- B2 PdCu in Pm-3m, -1% uniaxial strain along [110]: MACE-MPA-0 (machine-learned potential) strain energy per atom 0.392 meV/atom, σ (uniaxial, tension positive) -0.871 GPa
- Zr2Ir in I4/mcm: MACE-MPA-0 (machine-learned potential) volume 20.4 Å^3/atom
- rocksalt ScS: PW91 volume 17.7 Å^3/atom; vs measured: volume = 17.23 Å³/atom (diffraction)
- zincblende ZnS in F-43m: PBEsol cell length a 5.351 Å, D_calc 4.224 g/cc, mean nearest-neighbour distance 2.317 Å, shortest S–X distance (X in the first shell) 2.317 Å, largest S–ligand distance in the first coordination shell 2.317 Å; vs measured: a = 5.409 Å (cubic), density = 4.09 g/cm³ (α, cubic, 293 K)
- wurtzite ZnSe: r2SCAN calculated direct gap Eg,dir 1.961 eV; vs measured: band gap = 2.83 eV (wurtzite)
- NbMo3 in P4/mmm: PET-MAD-S 1.6 (machine-learned potential) volume 16.2 Å^3/atom
- TiAg in P4/nmm, on the lattice of TiCd: PBEsol (remark: doubtful) mean magnitude of the group velocity on the Fermi surface 2.364 10⁵ m/s
- ZnSiN2 in R3m, +4.5% biaxial strain in the (11-20) plane, other dimensions held: PBE strain energy per atom 47.16 meV/atom, half-trace of the in-plane stress tensor (compression negative) 13.18 GPa
- Hf2Ge in I4/mcm, +1.5% biaxial strain in the (001) plane, other dimensions held: SevenNet-l3i5 (machine-learned potential) strain energy per atom 8.423 meV/atom, half-trace of the in-plane stress tensor (compression negative) 4.478 GPa
- calcite LuBO3 in R-3c: PBEsol calculated direct gap Eg,dir 5.356 eV
- LiBGeO4 in I-4, at 6 GPa: HSE06@PBE calculated direct gap Eg,dir 7.104 eV
- Cu2HgI4 in P-42m: PET-OMat-S+D3(BJ) (machine-learned potential) ΔEf -0.41 eV/atom
- GaP, -0.8% biaxial strain in the (001) plane: r2SCAN volume 20.1 Å^3/atom; vs measured: unstrained GaP (F-43m): volume = 20.24 Å³/atom (diffraction)
- Al2NP in R-3m: PBEsol cell length a 3.137 Å, c-axis lattice parameter 16.61 Å, D_calc 3.481 g/cc, mean nearest-neighbour distance 2.218 Å
- low cristobalite (SiO2): BKS (force field) volume 13.2 Å^3/atom; vs measured: volume = 14.27 Å³/atom (296 K, diffraction)
- Ga3Sb2As in I-4m2: PBEsol c44 41.41 GPa, polycrystalline Poisson's ratio ν (Hill average) 0.254, empirically predicted hardness HV 4.972 GPa, longitudinal sound velocity vl (polycrystalline) 4.263 km s⁻¹, speed of sound (shear waves, polycrystal) 2.448 km s⁻¹, θD from elastic constants 271.3 K
- NiCuAl in I4mm: PBEsol volume 11.7 Å^3/atom
- In2AlN3 in P-3m1, +2.4% uniaxial strain along [0001], other dimensions held: PBEsol calculated direct gap Eg,dir 0.851 eV
- In2AlP2As in P3m1: r2SCAN+rVV10 electron band mass 0.10 m₀
- AgCuSi in P63/mmc: PET-MAD-S 1.6 (machine-learned potential) lowest Γ-point phonon frequency excluding acoustic modes (imaginary reported as negative) -111.9 cm⁻¹
- wurtzite LiI: PET-OMAD-S (machine-learned potential) c44 3.45 GPa, polycrystalline Poisson's ratio ν (Hill average) 0.386, longitudinal sound velocity vl (polycrystalline) 2.343 km s⁻¹, speed of sound (shear waves, polycrystal) 1.011 km s⁻¹, θD from elastic constants 107.4 K; vs measured: LiI (Fm-3m): longitudinal speed of sound = 2.846 km/s (isotropic speed), transverse speed of sound = 1.608 km/s (isotropic speed); LiI (NaCl structure, Fm-3m): Debye temperature = 177 K (298 K, from elastic constants, from room-temperature elastic constants); LiI (rock salt, Fm-3m): Poisson's ratio = 0.261 (single crystal, 295 K, Hill average of single-crystal constants, ultrasonic pulse)
- LiBC in P63/mmc, +1% uniaxial strain along [1-100], other dimensions held: GLLB-SC calculated band gap 2.01 eV
- CaCo2Ge2 in I4/mmm: SCAN near-Fermi-level density of states (DOS, window half-width ≈ 0.2 eV) 0.345 states/eV per atom
- LiF, +1% biaxial strain in the (111) plane: PBEsol average κL at 300 K 12.11 W/mK, lattice contribution to the thermal conductivity normal to the c axis at 300 K 12.01 W/mK, c-axis lattice thermal conductivity at 300 K 12.29 W/mK, isotopically pure lattice thermal conductivity κ_pure at 300 K, averaged over x, y and z 12.17 W/mK; vs measured: unstrained LiF (Fm-3m): thermal conductivity = 14.2 W/(m K) (295 K, experimental value quoted from Sirdeshmukh's Alkali Halides handbook), thermal conductivity = 0.1 W/(cm K), or 10 W/(m K) (273 K, lattice part, isotopically pure 7Li)